Calculated properties

Calculations on HfZr5Rh3 intermetallic (Fmmm) with r2SCAN yield an average volume per atom of 19.8 Å³ per atom.
With r2SCANh, we obtain for Sr2LaSbO6 (R-3) an average volume per atom of 15.1 Å³ per atom.
Calculations on LiMnF4 (lithium manganese fluoride) (R3) with r2SCAN+U yield an average volume per atom of 11.2 Å³ per atom.
Calculations on Ca2MnO4 (calcium manganese oxide) (Cmce) with r2SCAN+U yield an average volume per atom of 11.5 Å³ per atom.
With HSEsol, we obtain for Rb3Au3Sb2 (R-3m) an average volume per atom of 32.6 Å³ per atom. As measured, Rb3Au3Sb2 (R-3m) has a volume of 32.49 Å³/atom (diffraction).
With r2SCAN, we obtain for ThTaN2 (Pnma) an average volume per atom of 13.8 Å³ per atom.
Calculations on YSeF (P63/mmc) with r2SCAN yield an average volume per atom of 24.7 Å³ per atom. Experiment gives YSeF (Pnma) a volume of 21.28 Å³/atom (diffraction).
With r2SCAN+U, we obtain for Ba2ScUO6 (Fm-3m) an average volume per atom of 15.4 Å³ per atom.
Calculations on La7Se8 (lanthanum selenide) (Fm-3m) with r2SCAN yield an average volume per atom of 30.2 Å³ per atom.
Calculations on Rb3TaS4 (rubidium tantalum sulfide) (I-43m) with r2SCAN+rVV10 yield an average volume per atom of 31.6 Å³ per atom.
Calculations on TlPO4 (Cmcm) with r2SCAN+rVV10 yield an average volume per atom of 12.9 Å³ per atom. In experiments on it, the volume is 12.73 Å³/atom (diffraction).
With r2SCAN, we obtain for K2LiCuH6 (potassium lithium copper hydride) (Fm-3m) an average volume per atom of 11.5 Å³ per atom.
With r2SCAN+rVV10, we obtain for TlLuSe2 (thallium lutetium selenide) (R-3m) an average volume per atom of 27.7 Å³ per atom.
With r2SCAN, we obtain for YZr2Nb2Fe8 intermetallic (P6/mmm) an average volume per atom of 15.4 Å³ per atom.
With r2SCAN+D3, we obtain for CaF2·3H2O (P1) an average volume per atom of 9.2 Å³ per atom.
With r2SCAN+D4, we obtain for S2Cl3 (P-1) an average volume per atom of 28.3 Å³ per atom.